## trigonal TiCu$_{2}$As$_{2}$(01$\bar{1}$1) surface (P$\bar{3}$m1, trigonal), slab: large
RPBE results
adsorption energy of atomic hydrogen at the GGA-RPBE level: 0.59 eV
adsorption energy of CO calculated with the RPBE functional: -0.61 eV
RPBE-calculated ΔE$_{ads}$(H) − ΔE$_{ads}$(CO): 1.20 eV

## orthorhombic Co$_{2}$HfGe (Pnma, orthorhombic)
DFT (r2SCAN) results
compression modulus: 159 GPa

## monoclinic Pb$_{7}$HgAl$_{16}$Se$_{16}$S$_{16}$ (P2, monoclinic)
HSEsol results
computed band gap: 2.46 eV

## Ca3Ni3Bi4 (I-43d)
r2SCAN+rVV10 results
ρ: 8.06 g/cm³
decomposition energy (negative if stable): 148 meV/atom
atomization energy per atom: 3.57 eV atom⁻¹
density of states at the Fermi energy: 0.75 per eV per atom

## trigonal SrY$_{4}$Si$_{3}$O$_{13}$ (P$\bar{3}$, trigonal)
hybrid DFT (HSE06) results
computed minimum direct energy gap: 6.48 eV
computed E$_{g}$^SOC: 6.48 eV

## triclinic Ca$_{4}$TiSn$_{3}$O$_{12}$ (P$\bar{1}$, triclinic)
DFT (r2SCAN) results
compression modulus: 172 GPa

## monoclinic SrLaPrCo$_{2}$ThO$_{8}$ (Cm, monoclinic)
hybrid DFT (HSE06) results
ρ: 7.18 g/cm³
decomposition energy (negative if stable): 42 meV/atom

## orthorhombic NdLuO$_{3}$ (Pnma, orthorhombic)
DFT (r2SCAN) results
formation energy from the elements: -3.73 eV atom⁻¹

## rhombohedral Cd$_{2}$Al$_{2}$C(01$\bar{1}$5) surface (R$\bar{3}$m, rhombohedral)
DFT (r2SCAN) results
vacuum work function: 3.98 eV

## chalcopyrite CuBSe2 (I-42d), Ni on Cu's site
r2SCAN, against HSE06's band edges results
position of the defect's donor level below E$_{CBM}$: 2.05 eV
dopant acceptor level above the VBM: 1.61 eV
deepest defect energy level (above the VBM or below the CBM, whichever is closer): 0.78 eV

## monoclinic Sr$_{2}$ZnGe (P2$_{1}$/m, monoclinic)
the study of doping limits (r2SCAN, against HSE06's band edges) results
E$_{C}$ − E$_{F}$ at the n-type doping limit: -1.04 eV
p-type pinning energy relative to the VBM: -0.21 eV

## monoclinic Cs$_{6}$AlSb$_{3}$ (P2$_{1}$/m, monoclinic)
r2SCAN+rVV10 results
atomic volume: 43.5 Å³/atom
experiment: volume = 44.02 Å³/atom (diffraction)

## L12 YAl$_{3}$
DFT (r2SCAN) results
root mean square Fermi velocity: 9.87 10⁵ m/s
plasma energy along the a direction: 5.98 eV
ω$_{p}$,b: 5.98 eV
c-axis plasma energy ħω_p: 5.98 eV

## cubic Y$_{3}$Sb$_{5}$O$_{12}$ (I$\bar{4}$3m, cubic)
hybrid DFT (HSE06) results
formation energy from the elements: -2.27 eV atom⁻¹

## rhombohedral Rh$_{2}$Ge$_{3}$Te$_{3}$(10$\bar{1}$1) surface (R$\bar{3}$, rhombohedral)
DFT (r2SCAN) results
E$_{surf}$: 0.75 J m⁻²

## trigonal KCr$_{27}$S$_{42}$ (P$\bar{3}$, trigonal)
DFT (r2SCAN) results
remark: the magnetic order is undecided
largest atom-resolved magnetic moment: 2.77 μB
spontaneous magnetization: 0.47 T
unsigned degree of spin polarisation at E$_{F}$: 100 %
energy of the lowest non-ferromagnetic order relative to the ferromagnetic state: -5 meV per magnetic atom

## monoclinic Ta$_{2}$V$_{4}$O$_{13}$ (C2/m, monoclinic)
DFT (r2SCAN) results
largest atom-resolved magnetic moment: 0.77 μB
spontaneous magnetization: 0.20 T
energy of the lowest non-ferromagnetic order relative to the ferromagnetic state: 2 meV per magnetic atom

## ordered inverse spinel Mg$_{2}$VO$_{4}$ (P4$_{1}$22, tetragonal)
DFT (r2SCAN) results
compression modulus: 160 GPa

## calcite-type InBO$_{3}$
DFT (r2SCAN) results
magnetic moment: 0.00 μ_B/atom

## tetragonal Mn$_{3}$FeCo$_{4}$ (P4/mmm, tetragonal)
DFT (r2SCAN) results
shear modulus G: 117 GPa
E-modulus: 295 GPa

## Cs2HfI6 (Fm-3m), (111) surface, against: water
r2SCAN+rVV10 results
remark: about 0.5 eV more on a face of like energy
E$_{vac}$ − E$_{VBM}$ (semilocal DFT): 5.75 eV
electron affinity (semilocal DFT): 3.34 eV

## hexagonal LaFe$_{3}$Pt$_{2}$ (P6/mmm, hexagonal)
DFT (r2SCAN) results
compression modulus: 132 GPa

## cubic Cu$_{7}$S$_{4}$(100) surface (P$\bar{4}$3m, cubic)
DFT (r2SCAN) results
E$_{surf}$: 0.37 J m⁻²

## tetragonal Na$_{2}$CaMn$_{2}$V$_{2}$SiO$_{12}$ (I4$_{1}$/acd, tetragonal)
DFT (r2SCAN) results
formation energy from the elements: -2.60 eV atom⁻¹